| Formula | Space group | System | measured | Method | Remark | Result |
|---|---|---|---|---|---|---|
| CoNiSi2 | Pmc2_1 | Ga_Si center (next to 4 Co, 2 Ni and 2 Si), sublattice concentration 1/16 | - | DFT-PBEsol | - | density of states within about 0.4 eV of the Fermi level 0.367 states/eV per atom |
| Ga3Al2AsSb4 | Cm | (010) surface, 8.6 Å film | - | SevenNet-0 (machine-learned potential) | - | surface energy 0.41 J/m² |
| Ni3Ga4 | C2/m | - | Ni3Ga4 (Ia-3d): volume = 13.27 Å³/atom (diffraction) | DFT-PBE | - | volume 14.8 Å³ per atom |
| CaAl2Ge2 | P-3m1 | Zn_Al center, sublattice concentration 1/12 | - | DFT-PBE | - | density of states within about 0.4 eV of the Fermi level 0.142 states/eV per atom |
| CaB6 | Pm-3m | V_Ca^{×} center, 56-atom supercell, B-rich conditions | - | DFT-PBEsol | - | formation energy 2.47 eV |
| AlCl3 | C2/m | two-dimensional structure, 1-layer-thick film | - | PBE+D3(BJ) | - | formation energy -1.62 eV per atom |
| InAlN2 | P3m1 | (11-20) face, t_film = 10.0 Å | Al0.5In0.5N (alloy, wurtzite, P63mc): optical gap = 2.56 eV (film, sputtered on sapphire, degenerate n-type 10^20-10^21 cm-3, Burstein-Moss shifted) | PBE0@PBE | - | calculated band gap 2.63 eV |
| Y2Sc3AlN6 | C2/m | (010) face, t_film = 4.9 Å | - | DFT (LDA) | - | calculated band gap 0.00 eV |
| VCoSi | Pnma | (100) face, t_film = 11.8 Å | - | MS2 | - | density of states within about 0.2 eV of the Fermi level 0.578 states/eV per atom |
| NbMoO4 | P2_1/c | - | - | DFT-PBE | - | volume 10.9 Å³ per atom |
| InSe | Pnnm | (001) face, t_film = 8.3 Å | bulk InSe (phase not stated): band gap = 1.32 eV (0 K) | HSE06@PBE | doubtful | calculated band gap 1.76 eV |
| TiNb2Mo2N5 | P3m1 | V_Nb^{×} center (site 1 of 2), 40-atom cell, μi = μi(pure element) | - | PET-MAD-S 1.6 (machine-learned potential) | - | formation energy 2.46 eV |
| CaSc2ZrO6 | P2_1/c | (010) face, t_film = 5.1 Å | - | DFT-PBEsol | - | surface energy 0.83 J/m² |
| K4SeS | P4/mmm | - | - | DFT (r2SCAN) | - | bulk modulus 19 GPa |
| TiO2 | - | (101) thin film, ≈10 Å thick, O → Se substitution at the outermost O sites | - | DFT (LDA) | - | ionization potential 6.49 eV |
| GaAlAsP | I2_12_12_1 | - | - | DFT (LDA) | - | volume 21.2 Å³ per atom |
| AlP | Imm2 | Si_P center, -1% (110) epitaxial strain, dopant fraction 1/16 | - | DFT-PBEsol | - | lattice constant a 3.830 Å; lattice constant b 3.913 Å; lattice constant c 5.416 Å; mean distance from the doped site to its 4 nearest neighbours 2.404 Å; change in volume per atom 0.575 % |
| Al4GeO8 | C2/m | V_Al^{×} center (4-fold site), 26-atom cell, μi = μi(pure element) | - | DFT-PBEsol | - | formation energy 12.28 eV |
| Cs2SnI6 | Fm-3m | (111) face, t_film = 20.0 Å | Cs2SnI6 (Fm-3m): ionisation energy = 5.94 eV (powder, 300 K, UPS) | DFT-PBE | - | ionization potential 5.56 eV |
| AlOCl | Pmmn | sheet, 1 layer | - | r2SCAN+D3(BJ) | - | cleavage energy 0.24 J/m² |
| MoWSi4 | Cmmm | - | - | DFT-PBEsol | - | lowest optical phonon at the zone centre (negative if imaginary) 176.0 cm⁻¹ |
| NbWMo2Se8 | Pmm2 | neutral Mo vacancy (site 1 of 2), 24-atom cell, from the pure elements | - | r2SCAN+D3(BJ) | - | formation energy 5.61 eV |
| GaAlTe2 | - | Ga_Te^{×} center (next to 3 Ga) in a sheet, 36-atom simulation cell, biaxially strained in-plane by -0.8% | - | DFT-PBEsol | doubtful | work function 4.64 eV |
| Mg2MnB6 | C2/m | (001) face, t_film = 6.1 Å | - | DFT-PBEsol | - | net magnetic moment 0.24 μB per atom |
| RbKGeF6 | P3m1 | (11-20) surface, 8.8 Å film | - | DFT-PBE | - | surface energy 0.30 J/m² |
| NbSiC2 | P6_3mc | - | - | DFT-PBE | - | volume 12.4 Å³ per atom |
| CdZnTe2 | P3m1 | (11-20) surface, 6.8 Å film | - | DFT-PBE | - | surface energy 0.18 J/m² |
| Ni4CuAuIn6 | Immm | - | - | PET-OMat-S (machine-learned potential) | - | formation energy -0.15 eV per atom |
| AlTaO4 | C2/m | - | volume = 11.73 Å³/atom (diffraction) | MACE-MPA-0+D3(BJ) (machine-learned potential) | - | volume 12.0 Å³ per atom |
| InGaAlP3 | P3m1 | under +1% of biaxial strain in the (0001) plane (on the ordered crystal's own axes) | - | DFT-PBEsol | - | lattice constant a 3.995 Å; lattice constant c 9.648 Å |
| Mg2Zn3Te5 | Cm | Ag substituting for Zn (site 3 of 3), 1 in 9 | - | DFT (r2SCAN) | doubtful | net spin moment of the cell 0.333 μB; largest spin moment on one atom 0.034 μB |
| pyrite-type PtBi2 | Pa-3 | - | a = 6.697 Å (293 K, X-ray powder diffraction), density = 13.526 g/cm³ (pyrite, 298 K) | DFT-PBEsol | - | lattice constant a 6.722 Å; density 13.40 g/cm³; mean distance to the nearest neighbour 2.777 Å; shortest distance between two atoms 2.777 Å |